Computed values

B2 N1 P1 (P$\bar{4}$m2), -1.5% (001) biaxial strain; GW (G0W0@PBE); calculated smallest direct gap: 2.144 eV
C15 CaNi2 (Fd-3m); revPBE; volume: 16 Å³ per atom
LaGa2 (P6/mmm); GGA-PBEsol; volume: 23 Å³ per atom; vs lab value: volume 23.79 Å³/atom (diffraction)
Ge3Si (P-4m2); GW (G0W0@PBE); calculated band gap: 0.7 eV
Br1 K1 O3 (R3m), +3.6% (0001) biaxial strain; SevenNet-0 (machine-learned potential); energy relative to the unstrained cell: 6.592 meV/atom; mean in-plane stress, positive in tension: 1.377 GPa
titanium monoaluminide (P$\bar{3}$m1); GGA-PBEsol; elastic constant C13: 61.18 GPa; elastic constant C33: 239.3 GPa; elastic constant C44: 73.37 GPa; Poisson's ratio (Hill average): 0.257; longitudinal speed of sound in a polycrystal: 7.123 km/s; transverse speed of sound in a polycrystal: 4.076 km/s; vs lab value: TiAl (γ, P4/mmm): Poisson's ratio 0.238
TiAgGa2 (P4/mmm); PET-OMAD-S (machine-learned potential); lowest optical phonon at the zone centre (negative if imaginary): 108.6 cm⁻¹
AuCu3-type YSn3 (Pm-3m); PET-OMAD-S (machine-learned potential); volume: 25 Å³ per atom
Al3 B1 P4 (P$\bar{4}$3m); GGA-PBEsol; bulk modulus: 100 GPa
TiAl3-type NbGa$_{3}$, under biaxial strain of +1.5% in the (001) plane, other dimensions fixed; GGA-PBEsol; phonon-limited resistivity at 300 K: 27 μΩ cm
B1 Ge1 Li1 O4 (I$\bar{4}$); r2SCAN+D3(BJ); electron effective mass: 0.59 electron masses
fcc calcium metal; MACE-MPA-0 (machine-learned potential); volume: 43 Å³ per atom; vs lab value: volume 43.93 Å³/atom (298 K, diffraction)
wurtzite indium mononitride (P6$_{3}$mc), uniaxially strained by -1% along [0001]; PBE+D4; energy relative to the unstrained cell: 0.872 meV/atom; uniaxial stress, positive in tension: -1.623 GPa
TiAgAl2 (I-4m2); r²SCAN; bulk modulus: 113 GPa
O1 Sr4 Te3 (Pm$\bar{3}$m); rSCAN (remark: doubtful: it includes the strain energy of another functional's geometry); energy of mixing from SrO and SrTe in the Fm-3m structure: 382.8 meV/atom
As1 B2 Sb1 (R3m), +1.5% (11$\bar{2}$0) biaxial strain; HSE06@PBE; calculated band gap: 1.1 eV